Computed values

| formula | symmetry | case | functional | volume [A^3/atom] | experimental value |
|---|---|---|---|---|---|
| CoSi$_2$ | I4/mcm, #140 | 6 GPa | PET-OMAD-S (machine-learned potential) | 11.5 | CoSi2 (Fm-3m) at ambient pressure: volume = 12.87 Å³/atom (diffraction) |